First-principles data

We ran HSE06@PBE on the (11-20) surface of Ga3P2As (P3m1) (7.8 Å film) and found that its ionization energy is 5.63 eV.
We ran DFT-HSE06 on SnSiO4 (010) (Cmmm, No. 65) (film thickness 12.9 Å) and found that its ionization energy is 8.38 eV.
Experiment gives TiO2 (P42/mnm) an ionisation energy of 7.36 eV (single crystal, (001) face, photoelectron spectroscopy). We ran HSEsol on rutile titanium(IV) oxide (100) (film thickness 9.2 Å) and found that its ionization energy is 8.82 eV.
When the (110) surface of BeZnO2 (I-42d) (6.0 Å film) is calculated with DFT-PBEsol, the ionization energy is 6.32 eV.